Within r²SCAN, thorium germanate (I4$_{1}$/a, tetragonal) is found to have a calculated electronic band gap of 4.88 eV.
Within G0W0 with spin-orbit coupling, Ca$_{2}$Zr$_{3}$O$_{8}$ (C2/m, monoclinic) is found to have a calculated electronic band gap of 6.15 eV.
Li$_{2}$TeS$_{3}$ (P2$_{1}$/c, monoclinic) was studied in HSE06, where its calculated electronic band gap equals 1.80 eV. When it is measured, the optical gap is 1.95 eV (at an unstated temperature, from the optical absorption spectrum).
TlPd$_{2}$Se$_{3}$ (P$\bar{3}$m1, trigonal) was studied in HSE06, where its calculated electronic band gap equals 0.11 eV.
Within HSE06, TbBi$_{3}$Se$_{6}$ (P2$_{1}$/m, monoclinic) (remark: 4f levels left out) is found to have a calculated electronic band gap of 1.40 eV.
Within DD-r²SCANH with spin-orbit coupling, AgZn2InTe4 (I-42m) is found to have a calculated electronic band gap of 1.44 eV.
Sr$_{7}$PbTa$_{16}$O$_{48}$ (Cm, monoclinic) was studied in r²SCANh, where its calculated electronic band gap equals 4.22 eV.
Ba16Ti7SnSe32 (Cm) (no spin) was studied in HSEsol, where its calculated electronic band gap equals 2.63 eV.
Within HSE06, MnZr$_{24}$W$_{7}$N$_{48}$ (Cm, monoclinic) is found to have a calculated electronic band gap of 1.37 eV.
ZnV$_{3}$O$_{7}$ (Pnma, orthorhombic) was studied in r²SCANh, where its calculated electronic band gap equals 2.59 eV.
Within HSEsol, SrHg$_{7}$Zn$_{24}$Se$_{32}$ (Cm, monoclinic) is found to have a calculated electronic band gap of 1.68 eV.
Ca2CuGe (Amm2) was studied in r²SCAN, where its calculated electronic band gap equals 0.00 eV.